Computed values

compound  space group  case  method  volume per atom [Å^3/atom]  measured
ScAuSi  P-6m2  -0.5% biaxial strain in the (0001) plane  PET-MAD-S 1.6 (machine-learned potential)  17.6  unstrained ScAuSi (P-6m2): volume 17.42 Å³/atom (diffraction)